Rb$_2$SrSnTe$_4$ (space group I-42m, No. 121) / HSE12s / theoretical min. direct gap: 1.981 eV
Fe$_8$Sn(0 0 1) (space group I4/mmm, No. 139), film 7.1 angstroms in thickness / HSE06 (remark: doubtful: it includes the strain energy of another functional's geometry) / γ$_{surf}$: -0.2 J/m2
Cd4Sn5GeO16 (space group P-1), neutral O vacancy (site 2 of 8), 52-atom cell, from the pure elements / r2SCAN+rVV10 (remark: doubtful: it includes the strain energy of another functional's geometry) / E$_{form}$: 3.9 eV
SrFeO$_2$Cl(0 1 0) (space group C2/m, No. 12), film 7.8 angstroms in thickness / r²SCAN (remark: not the ground state) / γ$_{surf}$: 0.6 J/m2
Cr$_2$AgS$_4$ (space group C2/m, No. 12) / PBEsol+DMFT / maximum dynamically screened moment of a d shell in the paramagnetic state: 2.918 μB / highest instantaneous on-site magnetic moment of the d electrons: 3.196 μB
Na4AgI5 (space group R-3m), (11-20) surface, 4.5 Å film / LDA / theoretical band-gap energy: 3.0 eV
IrRh$_4$(10-11) (space group R-3m, No. 166), film 4.6 angstroms in thickness / PET-OMAD-S (machine-learned potential) / γ$_{surf}$: 2.5 J/m2
V$_3$Mo$_5$N$_8$ (space group P2/m, No. 10), neutral missing molybdenum atom ($\mathrm{Va_{Mo}}$) (site 1 of 4), 32-atom cell, μ$_i$ = μ$_i$(pure element) / MACE-MPA-0 (machine-learned potential) / E$_{form}$: 1.4 eV
Cr$_3$N (space group P312, No. 149) / r2SCAN+rVV10 / density of states within about 0.4 eV of the Fermi energy: 0.956 states/eV per atom
RhPSe (space group P2$_1$3, No. 198) / HSE06 / onset of the high-absorption region (α ≥ 10/μm): 2.429 eV / R at 589 nm: 39.99 % / real refractive index (589 nm): 4.441 / extinction coefficient k at 589 nm: 0.010 / real refractive index (193 nm): 2.118 / extinction coefficient k at 193 nm: 2.172
PtCuAl (space group P-3m1, No. 164) / vdW-DF2 / density of states within about 0.2 eV of the Fermi energy: 0.306 states/eV per atom
Cu2CdSnSe2Te2 (space group Fmm2) / vdW-DF2 (remark: doubtful: the average over energy may be far from the value at the Fermi level itself, and can even change the other way) / density of states within about 0.4 eV of the Fermi energy: 0.169 states/eV per atom
Cs$_2$SeS$_2$ (space group Cmc2$_1$, No. 36) / PBEsol+D3(BJ) / theoretical largest E$_g$ near the Fermi energy: 1.147 eV / theoretical highest occupied to lowest unoccupied eigenvalue gap: 1.147 eV
RbNaO(1 0 0) (space group P4/nmm, No. 129), film 10.1 angstroms in thickness / WC / electron affinity: 1.3 eV
hcp Ba(10-10), film 11.3 angstroms in thickness / HSE06 / theoretical band-gap energy: 0.0 eV; vs experiment: bulk Ba (Im-3m): band gap = 0 eV (a metal, no gap)
Sc3PdO (space group Cmcm), S substituting for O, 1 in 6 / MACE-MPA-0 (machine-learned potential) / ΔE$_{sub}$: 2.8 eV
Bi$_2$InS$_4$Cl(0 1 0) (space group C2/m, No. 12), film 7.8 angstroms in thickness / HSE06 / theoretical min. direct gap: 3.318 eV
hexagonal NbB$_2$ / r²SCAN / density of states within about 0.4 eV of the Fermi energy: 0.314 states/eV per atom
Pt3In (space group C2/m), Pb substituting for In, 1 in 8 / HSE06 / density of states within about 0.4 eV of the Fermi energy: 0.393 states/eV per atom
Hf3Ta3W2C8 (space group P2/m) / HSE06 / density of states within about 0.4 eV of the Fermi energy: 0.234 states/eV per atom / ΔH$_{mix}$ relative to Ta$_3$WC$_4$ (R-3m) and Hf$_3$WC$_4$ (R-3m): -8.119 meV/atom
Ru$_2$CuAl$_3$(0 1 0) (space group Cmmm, No. 65), film 18.7 angstroms in thickness / PBEsol / density of states within about 0.2 eV of the Fermi energy: 0.354 states/eV per atom
Fe$_6$ZnInN$_2$ (space group Fm-3m, No. 225), neutral iron-on-indium antisite ($\mathrm{Fe_{In}}$), 40-atom cell, μ$_i$ = μ$_i$(pure element) / r²SCAN (remark: doubtful: it includes the strain energy of another functional's geometry) / E$_{form}$: -0.9 eV
Sc$_4$O (space group Cmce, No. 64) / PBEsol / E$_{form}$: -1.2 eV per atom
UHg$_2$(11-20) (space group P6/mmm, No. 191), film 10.1 angstroms in thickness / r²SCAN / density of states within about 0.2 eV of the Fermi energy: 0.909 states/eV per atom / near-E$_F$ spin polarization: 11.19 % / largest local magnetic moment (spin contribution): 3.158 μB